Calculated properties

With GGA-PBE, we obtain for Cs3BiSbBr9 in P3m1 a lattice constant a of 8.184 Å, a lattice constant c of 10.02 Å, a density of 4.138 g/cm³ and a mean distance to the nearest neighbour of 3.063 Å.

With r2SCAN meta-GGA, we obtain for Rh2Sb in Fm-3m a density of states within about 0.2 eV of the Fermi level of 0.403 states/eV per atom, a mean Fermi velocity of 7.325 10⁵ m/s, a shear modulus (Hill average) of 56.69 GPa, a Young's modulus (Hill average) of 153.7 GPa, an elastic constant C11 of 265.2 GPa and an elastic constant C12 of 132.6 GPa.

With rev-vdW-DF2, we obtain for Sc2O3 in R-3c, rhombohedral (-1% uniaxial strain parallel to [1-100]) a theoretical smallest direct gap of 4.263 eV. As measured, unstrained Sc2O3 (Ia-3) has a band gap of 6.3 eV.

With GFN1-xTB (tight binding), we obtain for NbSi4C3Ge2 in P3m1 a volume of 14.5 Å³ per atom.

With r2SCAN meta-GGA, we obtain for Hg2SeTe in Pmmm, orthorhombic a theoretical band gap of 0.00 eV.

Calculations on V2Al3As3 in R32, rhombohedral (spin-restricted) with GGA-PBEsol yield a density of states within about 0.2 eV of the Fermi level of 0.973 states/eV per atom and an energy relative to the ferromagnetic start of 67.55 meV per V atom.

Calculations on a sheet of GeBi2Te4 (+2% uniaxial strain along a shortest lattice vector) with GLLB-SC yield a mean electron mass of 0.14 electron masses.

With EAM (force field), we obtain for Al4CuAu in Cccm, orthorhombic (+2.4% uniaxial strain parallel to [100]) a volume of 17.3 Å³ per atom.

With GGA-PBE, we obtain for Mg2SSe in P3m1, trigonal (under an applied pressure of 10 GPa) a volume of 19.0 Å³ per atom.

Calculations on BiSbSe3 in Cm with PET-MAD-S 1.6 (machine-learned potential) (remark: doubtful: it includes the strain energy of another functional's geometry) yield an energy of formation of -0.28 eV per atom.

With GGA-PBEsol, we obtain for NiCoFe2 in P4/mmm, tetragonal (under an applied pressure of 5 GPa) a theoretical band gap of 0.00 eV.

Calculations on a two-dimensional structure of HfSeTe (under an in-plane biaxial strain of +2.4%) with r2SCAN meta-GGA yield an ionization potential of 5.17 eV.